{"formula": "Ca2TiVO6", "sg": "No. 123", "xc": "LDA", "remark": "doubtful", "density of states at the Fermi level [states/eV per atom]": 0.233, "largest spin moment on one atom [μB]": 0.000}
{"formula": "cubic perovskite lead hafnate", "case": "at 4 GPa", "observed": "PbHfO3 (perovskite, Pbam) at ambient pressure: band gap 3.4 eV (optical measurement)", "xc": "HSE06@PBE", "computed smallest direct gap [eV]": 3.532}
{"formula": "Zn2Ta2O7", "sg": "C2/m", "xc": "PBE", "formation energy [eV per atom]": -2.3}
{"formula": "bismuth (Bi)", "sg": "No. 51", "observed": "Bi (R-3m): volume 34.99 Å³/atom (4 K, diffraction)", "xc": "PBEsol", "volume [Å³ per atom]": 33}
{"formula": "GeSi2N4", "sg": "No. 9", "case": "-1% uniaxial deformation along [001]", "xc": "GFN1-xTB (tight binding)", "energy relative to the unstrained cell [meV/atom]": 0.986, "uniaxial stress, positive in tension [GPa]": -2.916}
{"formula": "B11 ZrAg", "sg": "No. 129", "observed": "volume 19.85 Å³/atom (diffraction)", "xc": "PBEsol", "volume [Å³ per atom]": 19}
{"formula": "rhombohedral molybdenum disulfide", "xc": "LDA", "computed smallest direct gap [eV]": 1.771}
{"formula": "niobium nitride (NbN)", "sg": "No. 225", "xc": "PBEsol", "remark": "doubtful", "mean Fermi velocity [10⁵ m/s]": 8.449}
{"formula": "Sr2HfTiO6", "sg": "Amm2", "case": "-2% uniaxial strain along [010]", "xc": "PBE", "lattice constant a [Å]": 8.037, "lattice constant b [Å]": 5.650, "lattice constant c [Å]": 5.852, "density [g/cm³]": 6.219, "mean distance to the nearest neighbour [Å]": 2.088, "shortest distance from O to its first shell of neighbours [Å]": 1.857}
{"formula": "alpha-beryllium chloride", "case": "+4.5% uniaxial deformation along [001]", "xc": "LDA", "hole mass (harmonic mean over directions) [m_e]": 2.678}
{"formula": "CrOsO5", "sg": "C2/c", "xc": "PBE+U", "formation energy [eV per atom]": -1.6}
{"formula": "SnGeSe2", "case": "sheet, +1.5% biaxial strain in its plane", "xc": "rev-vdW-DF2", "electron affinity [eV]": 4.1}
{"formula": "Hf2VWSi4", "sg": "No. 47", "xc": "r²SCAN", "remark": "doubtful: it includes the strain energy of another functional's geometry", "formation energy [eV per atom]": -0.2}
{"formula": "ZnSiN2", "sg": "P3m1", "case": "+1.5% biaxial strain in the (0001) plane, other dimensions held", "xc": "vdW-DF-cx", "remark": "without LO-TO splitting", "highest zone-center phonon [cm⁻¹]": 971}
{"formula": "SnGe5N8", "sg": "R-3m", "case": "-1% uniaxial strain along [1-100]", "xc": "PBE", "hole mass (harmonic mean over directions) [m_e]": 0.803, "energy relative to the unstrained cell [meV/atom]": 1.282, "uniaxial stress, positive in tension [GPa]": -3.612}
{"formula": "Ga2TaNbO8", "sg": "I-4m2", "xc": "LDA", "electron effective mass [electron masses]": 1.35}